r2SCAN+U run on Li2CrO4 (Fd-3m) finished: calculated least direct gap = 2.54 eV
DFT-r2SCAN run on CoO(OH) (cobalt(III) oxide hydroxide) (Pmn21) finished: density = 5.59 g/cm³; vs expt.: CoO(OH) (heterogenite, R-3m): density 4.931 g/cm³ (calculated from X-ray cell)
DFT-PBEsol run on titanium antimonide Ti5Sb3 (P63/mcm) (remark: the magnetic order is undecided) finished: net magnetic moment = 0.09 μB/atom
DFT-HSE06 run on Ag2PbGeS4 (Pmn21) finished: calculated band gap = 2.39 eV; vs expt.: Ag2PbGeS4 (Ama2): band gap 1.82 eV (absorption onset)